DFT results

- HfZrS₃Te (Cm, monoclinic), +1.5% isotropic strain within the (100) plane: rVV10 (remark: without LO-TO splitting) highest zone-center phonon 291 cm-1
- YCoGe (P4/nmm): HSE06 volume 18.0 Å³/atom
- barium molybdate (BaMoO₄) (Cmcm, orthorhombic): r2SCAN formation energy -2.76 eV/atom [measured: BaMoO4 (I41/a): formation enthalpy = -1507.5 kJ/mol (298 K)]
- Ru₅TiSi₄ (P4/mmm, tetragonal): HISS computed band gap 0.00 eV
- CdPb₄S₂Se₃ (Imm2, orthorhombic), keeping the CdHg₄S₂Se₃ lattice: r2SCAN+SOC density of states within about 0.2 eV of the Fermi level 0.069 states/eV per atom
- zinc metasilicate (ZnSiO₃) (Amm2, orthorhombic): PBE0+SOC computed band gap 5.62 eV
- InGa₂Al₂Sb₅ (R3m, rhombohedral): PBE0 computed band gap 1.37 eV
- RbLi₂H₃ (I4/mmm, tetragonal): r2SCAN volume 13.3 Å³/atom
- LuScS₂Cl₂ (Pmm2, orthorhombic): rVV10 volume 24.4 Å³/atom
- Hf₂ZrTeS₄Se (Cm, monoclinic): r2SCAN+D3(BJ) volume 24.8 Å³/atom
- HfTaIn₄ (P4/mmm, tetragonal), +2% (001) biaxial strain, out-of-plane dimension fixed: PBEsol (remark: without LO-TO splitting) highest zone-center phonon 162 cm-1
- BaCaTi₂O₆ (R3, rhombohedral): AM05 computed band gap 3.32 eV
- GeTe₃ (P4/mmm, tetragonal): PBEsol lowest optical phonon at the zone centre (negative if imaginary) -80.63 cm⁻¹
- Na₃SH (Pm-3m, cubic): WC electron effective mass 0.37 m_e
- Sr₂HfZrO₆ (Cm, monoclinic): r2SCAN+D3(BJ)-ATM static dielectric constant 12.5
- K₄SiGeSb₄ (I222, orthorhombic): SevenNet-0 (machine-learned potential) lowest optical phonon at the zone centre (negative if imaginary) 37.80 cm⁻¹
- WNi₂ (Immm, orthorhombic), keeping the WPt₂ lattice: r2SCAN density of states within about 0.2 eV of the Fermi level 0.771 states/eV per atom, mean Fermi velocity 3.550 10⁵ m/s
- CdCo₃Ge₂ (P6/mmm, hexagonal): LDA (remark: doubtful) spin polarisation near the Fermi level -19.87 %
- Rb₂PdF₆ (P-3m1, trigonal), keeping the K₂PdF₆ lattice: r2SCAN mean distance to the nearest neighbour 2.111 Å, mean distance from the Rb site to its 12 nearest neighbours 2.868 Å
- Rb₃NbO₄ (Imm2, orthorhombic): PBEsol formation energy -2.15 eV/atom
- Pb2Cd2S3Te (Cm): LDA (remark: doubtful: it relaxed to a cell whose proportions differ from the given one's by over 8%) electron effective mass 0.24 m_e
- NaAg3TiSe4 (P-43m): r2SCAN (remark: without LO-TO splitting) highest zone-center phonon 304 cm-1
- TaPd (P4/nmm, tetragonal), +3% isotropic strain within the (001) plane: r2SCAN lattice constant a 3.386 Å, lattice constant c 5.881 Å, density 14.15 g/cm³, mean distance to the nearest neighbour 2.735 Å, shortest distance from Pd to its first shell of neighbours 2.735 Å, longest distance from Pd to its first shell of neighbours 3.386 Å
- MgHgSn₂As₂P₂ (C2, monoclinic): HSE06 energy of mixing from MgHgSn2As4 and MgHgSn2P4 in the I-4 structure 4.216 meV/atom
- MgHgSe₂ (R-3m, rhombohedral): SG4 (remark: doubtful) mean electronic relative permittivity 7.250, long-wavelength refractive index (mean over directions) 2.692
- Ga₂Al₂BP₅ (R3m, rhombohedral): PBEsol lowest optical phonon at the zone centre (negative if imaginary) 63.98 cm⁻¹
- B₃Al₂As₄Sb (R3m, rhombohedral): r2SCAN electron effective mass 0.23 m_e
- EuMnSbF (Pmmn, orthorhombic), under 3 GPa pressure: PBEsol lowest optical phonon at the zone centre (negative if imaginary) 59.63 cm⁻¹
- TiSnS₂Se₂ (P1, triclinic): rVV10 (remark: doubtful: it relaxed to a cell whose proportions differ from the given one's by over 8%) volume 23.6 Å³/atom
- Hf₅ZrC (Cm, monoclinic): r2SCAN mean distance from Hf to its nearest neighbour 2.256 Å, mean distance from Zr to its nearest neighbour 2.290 Å
- magnesium telluride (MgTe) (P4₂/mnm, tetragonal), under 0.5 GPa pressure: LDA volume 33.4 Å³/atom [measured: MgTe (P63mc) at ambient pressure: volume = 33.00 Å³/atom (diffraction)]
- CdHf₃N₄ (Pm-3m, cubic): HSE12s volume 11.9 Å³/atom